Fe4PtPd3 (space group Pmma, #51) was studied in PBEsol, where its lattice constant a equals 8.647 Å, its lattice constant b equals 5.362 Å and its lattice constant c equals 4.574 Å.
SrMgPt2Zn (space group I-4m2, #119) was studied in r2SCAN, where its density of states within about 0.4 eV of the Fermi level equals 0.330 states/eV per atom.
Within optB88-vdW, V substituting for In in Nb3In (space group Pm-3n) (12.5% V) is found to have a density of states within about 0.4 eV of the Fermi level of 1.195 states/eV per atom.
A neutral Ge vacancy in Cu2ZnGeS2Te2 (space group Fmm2) (32-atom cell) was studied in SOGGA, where its density of states within about 0.4 eV of the Fermi level equals 0.364 states/eV per atom.
Within MACE-MPA-0 (machine-learned potential), MgCdZnSe3 (space group P6_3mc, #186) is found to have a lowest optical phonon at the zone centre (negative if imaginary) of 23.14 cm⁻¹.
A two-dimensional structure of BiSBr (space group P2_1/m, #11) (5-layer-thick film) was studied in rVV10, where its calculated smallest direct gap equals 1.486 eV. Experimentally, BiSBr (Pnma) has a smallest direct gap of 1.97 eV (nanostructure, diffuse reflectance).
A two-dimensional structure of Zr2VTe6 (space group C2/m, #12) (1 layer thick) was studied in r2SCAN+rVV10, where its density of states within about 0.2 eV of the Fermi level equals 0.347 states/eV per atom, its spin polarisation near the Fermi level equals 54.13 % and its largest spin moment on one atom equals 1.918 μB.
A two-dimensional structure of Mo4S5Se2Te (space group Pm, #6) (2-layer-thick film) was studied in SCAN+rVV10 (remark: doubtful), where its ionization energy equals 4.91 eV.
Within PBEsol+DMFT, Li substituting for Mg (site 1 of 2) in Mg2MoInO6 (space group R3) (1 in 8) is found to have a largest lasting moment of a d shell in the paramagnet of 0.870 μB and a largest instantaneous moment of a d shell of 1.640 μB.
The (010) surface of Rb2PdO2 (space group Cmc21) (11.2 Å film) was studied in PBEsol, where its calculated smallest direct gap equals 0.555 eV.
The (11-20) surface of HgGa4P4Se (space group R3m, #160) (7.8 Å thick) was studied in optB88-vdW (remark: doubtful: it includes the strain energy of another functional's geometry), where its surface energy equals 0.72 J/m².
A neutral missing Ga atom (next to 4 P) in ordered GaP0.625Sb0.375 (space group R3, #146) (32-atom supercell, referenced to the pure elements) was studied in HSE06 (remark: doubtful: it includes the strain energy of another functional's geometry), where its formation energy equals 3.15 eV.
The (11-20) surface of Ta2NbVN4 (space group P-6m2, #187) (5.8 Å thick) was studied in r2SCAN, where its magnetic moment equals 0.05 μB per atom.
Within OFR2, ordered MoSe1.5S0.5 (space group P-1, #2) is found to have a density of states within about 0.4 eV of the Fermi level of 0.310 states/eV per atom.
Sn substituting for Ga in In2GaSb3 (space group C2/m) (1 in 4) was studied in PBEsol, where its lattice constant a equals 6.054 Å, its lattice constant b equals 5.966 Å, its lattice constant c equals 17.66 Å, its mean distance from the doped site to its 8 nearest neighbours equals 3.187 Å and its change in volume per atom equals 2.962 %.
Within r2SCAN, Ta8Nb5 (space group P-1) is found to have a lattice constant a of 5.474 Å, a lattice constant b of 5.479 Å, a lattice constant c of 8.106 Å, a density of 13.54 g/cm³, a mean distance to the nearest neighbour of 2.823 Å and a shortest distance between two atoms of 2.796 Å.
ordered Mg0.75Cd0.25B2 (space group P6/mmm, #191) was studied in WC (remark: doubtful: it includes the strain energy of another functional's geometry), where its energy of mixing from MgB2 and CdB2 in the P6/mmm structure equals -1.521 meV/atom.
Within r2SCAN+D3(BJ), Cu2HfSe3 (space group P2_1/m, #11) is found to have a formation energy of -0.80 eV per atom.
Within HSE06, a Zr substitutional on Hf (7-fold site) in Hf5AgSn3 (space group P6_3/mcm, #193) (site fraction 1/20) is found to have a substitution energy of -0.37 eV.
Within PET-MAD-S 1.6 (machine-learned potential), a neutral Hf-on-Mo antisite in Hf2MoPd (space group Fm-3m) (32-atom cell, from the pure elements) is found to have a formation energy of 1.56 eV.
The (1 0 0) surface of Ti2VGe2 (space group P4/mbm, #127) (13.1 Å thick) was studied in BEEF-vdW, where its work function equals 4.20 eV.
Within r2SCAN+rVV10, SrCaPtAu (space group F-43m) is found to have a calculated band gap of 0.00 eV.
Within WC, the (1 0 0) surface of LiAg3Cl4 (space group I-42m, #121) (14.5 Å thick) is found to have an ionization energy of 7.37 eV.
The (110) surface of NaAuC2 (space group P4/mmm) (7.9 Å film) was studied in HSE06, where its mean distance to the nearest neighbour equals 1.790 Å, its distance between the film's outermost nuclei equals 5.469 Å and its shortest distance between two atoms equals 1.234 Å.
Within r2SCAN, Zn2Cd4S5Se (space group P1, #1) is found to have a hole mass (harmonic mean over directions) of 0.353 m_e, a shear modulus (Hill average) of 21.26 GPa, a Young's modulus (Hill average) of 57.41 GPa, an energy of mixing from Zn6S5Se and Cd6S5Se in the C222 structure of 7.644 meV/atom, a Poisson's ratio (Hill average) of 0.350 and a longitudinal speed of sound in a polycrystal of 4.398 km/s.
The (1 0 0) surface of MgInAl (space group P4/nmm, #129) (9.3 Å thick) was studied in r2SCAN+rVV10 (remark: doubtful), where its density of states within about 0.2 eV of the Fermi level equals 0.402 states/eV per atom.
A (0001)-oriented film of Ni2Sn3 (thickness ~12 Å, Ge replacing the outermost Sn atoms) was studied in r2SCAN (remark: doubtful), where its density of states within about 0.2 eV of the Fermi level equals 0.469 states/eV per atom.
La2Ir2Al3 (space group C2/m, #12) was studied in PBEsol, where its volume equals 20.3 Å³ per atom.
Within PBEsol, Y substituting for Ba in BaSc2ZrO6 (space group Pmn21) (1 in 4) is found to have a calculated widest gap near the Fermi level of 3.485 eV and a calculated gap between filled and empty levels of 0.315 eV.
A La substitutional on Y in YAlGe (space group I4/mmm, #139) (site fraction 1/10) was studied in MVS, where its density of states within about 0.4 eV of the Fermi level equals 0.337 states/eV per atom.
A neutral missing Ba atom in Ba2ScTiO6 (space group Fm-3m, #225) (30-atom supercell) was studied in HSE06, where its density of states within about 0.4 eV of the Fermi level equals 0.222 states/eV per atom, its spin polarisation near the Fermi level equals -98.17 %, its net spin moment of the cell equals 5 μB and its largest spin moment on one atom equals 0.390 μB.
Within HSE06, In3Ga5Al2As2Sb8 (space group Pm, #6) (remark: doubtful: it includes the strain energy of another functional's geometry) is found to have an energy of mixing from In4AlAsSb4 and Ga4AlAsSb4 in the R3m structure of 18.62 meV/atom.